At the DFT-r2SCAN level, orthorhombic Sc2AgNaTeSe3 [Pmmm] shows a cell volume per atom of 22.7 Å3/atom.

At the PET-OMAD-S (machine-learned potential) level, hexagonal SnGe [P63/mmc] shows a cell volume per atom of 23.6 Å3/atom.

According to PET-MAD-S 1.6 (machine-learned potential), orthorhombic IrTiSi [Pnma] has a cell volume per atom of 14.5 Å3/atom.

According to DFT-PBEsol, L10 NiFe [P4/mmm] has a cell volume per atom of 10.8 Å3/atom. When NiFe (P4/mmm) is measured, the volume is 11.49 Å³/atom (diffraction).

According to MACE-MPA-0 (machine-learned potential), rhombohedral AlInO3 [R3c] has a cell volume per atom of 10.6 Å3/atom.

At the PET-OMAD-S (machine-learned potential) level, cubic cesium strontium chloride [Pm-3m] shows a cell volume per atom of 35.3 Å3/atom.

At the PET-MAD-S 1.6 (machine-learned potential) level, monoclinic Ga3In2N5 [C2] shows a cell volume per atom of 12.9 Å3/atom.

According to MACE-MPA-0 (machine-learned potential), orthorhombic GeSiO4 [Cmmm] has a cell volume per atom of 8.9 Å3/atom.

At the DFT-PBEsol level, CsTeO4 [I41/amd] shows a cell volume per atom of 21.7 Å3/atom.

At the DFT-PBEsol level, Ru2GaBi [P21] shows a cell volume per atom of 16.4 Å3/atom.

According to r2SCAN+D3(BJ), monoclinic Sb4S3Te2Se [Pm] has a cell volume per atom of 28.3 Å3/atom.

According to Stillinger-Weber (force field), trigonal ZnCdSeTe [P3m1] has a cell volume per atom of 27.8 Å3/atom.